Computed values

Ga₄TeSeS₂ (P3m1) / PBE+D3(BJ) / formation energy -0.54 eV/atom
Sr₃Ti₂PbO₉ (P4/mmm) / revPBE+U / electron effective mass 0.31 m_e
rock-salt GaAs (Fm-3m) / rSCAN / volume 18.9 Å³/atom [measured: GaAs (F-43m): volume 22.59 Å³/atom (diffraction)]
GaInN₂ (Cm) / GGA-PBE / volume 13.8 Å³/atom
NbTaSi2 (Cmmm) / r²SCAN / mean Fermi velocity 7.764 10⁵ m/s
Zr₂Mo₃C₃Sn₂ (P3m1) / LAK / density of states within about 0.2 eV of the Fermi level 0.601 states/eV per atom
potarite (PdHg) (P4/mmm), biaxially strained by +3% in the (001) plane / AM05 / density of states within about 0.2 eV of the Fermi level 0.356 states/eV per atom / mean Fermi velocity 8.159 10⁵ m/s / energy relative to the unstrained cell 9.839 meV/atom / mean in-plane stress, positive in tension 2.517 GPa
B3 aluminium phosphide / LDA / calculated smallest direct gap 3.058 eV [measured: smallest direct gap 3.6 eV (298 K, at zone centre)]
magnesium germanium nitride (MgGeN₂) (P3m1) / PBE+D3(BJ) (remark: doubtful) / hole mass (harmonic mean over directions) 0.454 m_e
In2YAlN4 (Ama2) / r²SCAN / density 5.652 g/cm³ / mean distance to the nearest neighbour 2.011 Å / lattice constant a 6.957 Å / lattice constant b 6.926 Å / lattice constant c 9.793 Å
Mo₂SSe₃ (P3̄m1), P3̄m1 atomic arrangement with 5% mixed pairs / GGA-PBE (remark: doubtful: it includes the strain energy of another functional's geometry) / energy relative to the P3m1 order 0.870 meV/atom
RbC8 (Fddd), +2.4% uniaxial strain along [010] / r²SCAN / lattice constant a 4.939 Å / lattice constant b 8.790 Å / lattice constant c 22.54 Å / density 2.465 g/cm³ / mean distance to the nearest neighbour 1.626 Å / shortest distance from Rb to its first shell of neighbours 3.161 Å [measured: RbC8 (Fddd): a = 4.95, c = 22.78 Å (on the paper's own axes)]
titanium(II) sulfide (TiS) (P6₃/mmc), uniaxially strained by +3% along [112̄0] / LAK / energy relative to the unstrained cell 4.909 meV/atom / uniaxial stress, positive in tension 3.748 GPa
InGaO3 (Cm), +3% biaxial strain in the (100) plane / MACE-MPA-0 (machine-learned potential) / energy relative to the unstrained cell 10.99 meV/atom / mean in-plane stress, positive in tension 4.426 GPa
FePtPd₆ (P4/mmm) / MACE-MPA-0 (machine-learned potential) / bulk modulus 176 GPa
SrYV₃O₇ (Cmm2) / r²SCAN / magnetic moment 0.00 μB/atom
HfO2 (P42/nmc), +1.5% shear strain between [100] and [001] / GGA-PBE / mean distance to the nearest neighbour 2.061 Å / shortest distance from O to its first shell of neighbours 2.059 Å / longest distance from O to its first shell of neighbours 2.067 Å
CdAu₂Sn (F4̄3m) / GGA-PBEsol / formation energy 0.01 eV/atom
Ti3Mo (Fm-3m) / GGA-PBE / lowest optical phonon at the zone centre (negative if imaginary) 102.2 cm⁻¹
cesium sodium indium chloride (Cs₂NaInCl₆) (P4/mmm), pressurized to 8 GPa / LDA / electron effective mass 0.43 m_e
cadmium metaarsenate (CdAs₂O₆) (P3̄1m), biaxially strained by +3% in the (0001) plane / PET-OMAD-S (machine-learned potential) / energy relative to the unstrained cell 23.26 meV/atom / mean in-plane stress, positive in tension 10.68 GPa
Mn₆SnGeC₂ (P4/mmm) / LDA / magnetic moment 0.60 μB/atom [measured: MnSn0.166667Ge0.166667C0.333333 (alloy, Pm-3m): saturation moment per atom 0.144 μB (1.8 K, isothermal magnetization M(H))]
CaCl2 (Fm-3m), +3% biaxial strain in the (001) plane / GW (G0W0@PBE) / calculated smallest direct gap 7.652 eV [measured: unstrained CaCl2 (Pnnm): band gap 10.5 eV (single crystal, XPS and quantum yield)]
CuSn2Zn3O6 (Pmm2), at 6 GPa / PBE+D3(BJ) / density 6.602 g/cm³ / mean distance to the nearest neighbour 1.976 Å / mean distance from the Cu site to its 4 nearest neighbours 2.439 Å